1. Ta2NbW2C5 (R-3m), at 10 GPa: DFT (PBEsol) volume 10.4 Å³ per atom
2. Ta3Hf3C2N (P3): SevenNet-l3i5 (machine-learned potential) volume 15.0 Å³ per atom
3. Co1 Fe2 Rh1 (#63): DFT (PBE) volume 12.6 Å³ per atom
4. C1 N3 Ti4 (#47), (010) biaxial strain, ε = -2%: PET-MAD-S 1.6 (machine-learned potential) volume 9.4 Å³ per atom
5. FeSb2 (Pnnm): DFT (PBEsol) volume 19.3 Å³ per atom; vs measured: volume 20.32 Å³/atom (diffraction)
6. Fe3 Mn1 Ni1 Pt1 (#99): DFT (PBEsol) (remark: doubtful) volume 11.6 Å³ per atom
7. As3 Ga1 Sb2 (#156): SevenNet-l3i5 (machine-learned potential) volume 32.6 Å³ per atom
8. N2 Sc1 Y1 (#123): r2SCAN meta-GGA volume 13.2 Å³ per atom
9. Ga3 In1 O6 (#8), at 6 GPa: GFN1-xTB (tight binding) volume 11.7 Å³ per atom
10. cubic calcium fluoride, (001) biaxial strain, ε = -1%: PBE+D3(BJ) volume 13.4 Å³ per atom; vs measured: unstrained CaF2 (Fm-3m): volume 13.50 Å³/atom (100 K, diffraction)
11. γ-germanium(IV) nitride: DFT (PBE) volume 10.3 Å³ per atom
12. α-silicon nitride: PET-MAD-S 1.6+D3(BJ) (machine-learned potential) volume 10.3 Å³ per atom; vs measured: volume 10.49 Å³/atom (diffraction)
13. Bi1 Br2 Cr1 S2 (#25): rev-vdW-DF2 volume 26.7 Å³ per atom
14. Ag1 Al1 (#187), (0001) biaxial strain, ε = +2%: SevenNet-0 (machine-learned potential) volume 17.3 Å³ per atom; vs measured: unstrained Ag1 Al1 (R-3m): volume 17.18 Å³/atom (diffraction)
15. KTlI2 (P-3m1): r2SCAN meta-GGA volume 44.5 Å³ per atom
16. Ga1 Se4 Ta4 Te4 (#216): DFT (PBEsol) volume 24.5 Å³ per atom; vs measured: volume 24.51 Å³/atom (295 K, diffraction)
17. Cd4 Se3 Te1 (#156): DFT (PBE) volume 31.1 Å³ per atom
18. Si4GeC3 (P-43m): SevenNet-0 (machine-learned potential) volume 12.7 Å³ per atom
19. WTaAg2 (Imm2), at 3 GPa: DFT (PBEsol) volume 16.7 Å³ per atom
20. S1 Se3 W2 (#156), [1-100] axis strained uniaxially by -0.5%: PBE+D3(BJ) volume 19.2 Å³ per atom
21. N5 Nb4 Ta1 (#38): PET-OMat-S (machine-learned potential) volume 11.1 Å³ per atom
22. Al2 Co1 Fe1 (#225): DFT (PBE) volume 11.7 Å³ per atom
23. Mg1 O2 Zn1 (#31): DFT (PBE) volume 12.4 Å³ per atom
24. PbS (P63/mmc): DFT (PBE) volume 27.3 Å³ per atom; vs measured: PbS (Fm-3m): volume 26.06 Å³/atom (250 K, diffraction)
25. SnCuO2 (P4/nmm): PBE+D3 volume 15.0 Å³ per atom
26. Ag1 Al4 Ni2 Ru1 (#123): DFT-LDA volume 12.8 Å³ per atom
27. Co1 Ta1 (#221): WC volume 14.1 Å³ per atom
28. WMo2ReSe8 (Pmm2), +2% biaxial strain in the (010) plane: GFN1-xTB (tight binding) (remark: doubtful: it relaxed to a cell whose proportions differ from the given one's by over 8%) volume 20.0 Å³ per atom
29. As1 In2 P1 (#115): GFN1-xTB (tight binding) volume 27.2 Å³ per atom
30. Hf1 S3 Se1 Ta1 (#156), [1-100] axis strained uniaxially by -2.25%: PBE+D3(BJ) volume 20.3 Å³ per atom
31. L11 NiCu: MEAM (force field) volume 11.3 Å³ per atom
32. CsI (Fm-3m): r2SCAN meta-GGA volume 59.1 Å³ per atom; vs measured: CsI (Pm-3m): volume 47.62 Å³/atom (diffraction)